Calculated properties

With G0W0 with spin-orbit coupling, we obtain for hexagonal LiBaSb [No. 194] a computed band gap of 1.46 eV. Calculations on hexagonal BaAu2 [No. 191] with r²SCAN+rVV10 yield a formation energy of -0.77 eV/atom. With DFT-r2SCAN, we obtain for cubic Li2O (dilithium oxide) [No. 225] (remark: without LO-TO splitting) a highest zone-center phonon frequency of 546 cm-1. Measurements on it find a highest zone-centre phonon of 520 cm⁻¹ (antifluorite, powder, Raman spectroscopy). With DFT-HSE06, we obtain for monoclinic SrCa(O2)2 [No. 13] a computed band gap of 5.19 eV. With DFT-r2SCAN, we obtain for orthorhombic PdAu2Al6 [No. 71] a density of 6.86 g/cm³, an energy above competing phases of 4 meV/atom, a cohesive energy of 4.15 eV/atom and a states at Fermi level of 0.31 per eV per atom. With G0W0@r²SCAN (with r²SCAN's spin-orbit coupling added), we obtain for trigonal Rb4V2O7 [No. 164] a computed least direct gap by G0W0 with spin-orbit coupling of 6.18 eV and a computed excess of the least direct gap over the band gap by G0W0 with spin-orbit coupling of 0.00 eV. With strained cells' stresses (r²SCAN+rVV10), we obtain for hexagonal TlInSe2 (thallium indium selenide) [No. 194] (temperature: 600, carriers: electrons, doping: 19) a longitudinal modulus, as AMSET was given it of 78 GPa. With r²SCAN+rVV10, we obtain for monoclinic ZrSe3 (zirconium triselenide) [No. 11] a formation energy of -1.24 eV/atom. With DFT-r2SCAN, we obtain for rhombohedral Na3TlF6 [No. 146] a net magnetic moment of 0.00 μB/atom. With DFT-r2SCAN, we obtain for rhombohedral Ca4AsCl5 [No. 166] a computed Kane energy of the transition across the least direct gap of 2.09 eV. Calculations on tetragonal CaBiTe2 [No. 123] with DFT-PBEsol yield a logarithmic mean energy of the phonons that couple of 6.1 meV, a London penetration depth without defects of 39 nm, a coherence length without defects of 370 nm, a spread of the superconducting gap over the Fermi surface of 122 % and a product of λ and the phonons' mean square energy of 51 meV². Calculations on monoclinic NaAu(IO3)4 [No. 5] with DFT-r2SCAN yield a computed band gap of 2.66 eV. In experiments on NaAu(IO3)4 (P1), the band gap is 2.6 eV.